Computed values

Formula, Symmetry, lab value, Functional, Remark, Result
tetragonal CaTa2O6, "P4/mmm, #123", -, DFT (LDA), -, incompressibility 223 GPa
bcc Li, -, "volume = 21.61 Å³/atom (293 K, diffraction)", DFT-PBEsol, -, mean atomic volume 20.3 Å³/atom
trigonal Ta2V2CN3, "P3m1, #156", -, DFT-r2SCAN, -, electron-phonon resistivity at 300 K 32.6 μΩ-cm
CaAgSCl, R3m, -, r2SCAN+rVV10, without LO-TO splitting, highest Γ-point phonon frequency 254 cm⁻¹